DFT results

compound & space group & functional & result & experiment \\
\hline
wurtz-stannite AgCd$_2$GaS$_4$ & - & BLYP & formation energy -0.63 eV per atom & - \\
Th3Si2 & P4/mbm & BLYP & net magnetic moment 0.00 μB per atom & - \\
Heusler Ru2MnGa & Fm-3m & r²SCANh & spin moment of Mn 3.39 μB & - \\
D023 hafnium trialuminide & I4/mmm & SCAN & formation energy -0.42 eV per atom & formation enthalpy -148 kJ/mol (give or take 0.021, at 300 K, by direct drop calorimetry) \\
hexagonal Eu$_9$MgB$_{20}$O$_{41}$S$_2$ & P6$_3$/m & revPBE+D3 & formation energy -2.61 eV per atom & - \\
monoclinic Mo$_2$S$_3$ (molybdenum sesquisulfide) & P2$_1$/m & optB88-vdW & net magnetic moment 0.00 μB per atom & - \\
triclinic LiSrAl$_3$N$_4$ (strontium lithium nitridoaluminate) & P$\bar{1}$ & GGA-PBEsol & volume 11.4 Å³ per atom & - \\
cubic Cd$_4$As$_2$I$_3$ & Pa$\bar{3}$ & BEEF-vdW & lattice constant a 13.425 Å & a = 12.993 Å (single crystal, X-ray diffraction) \\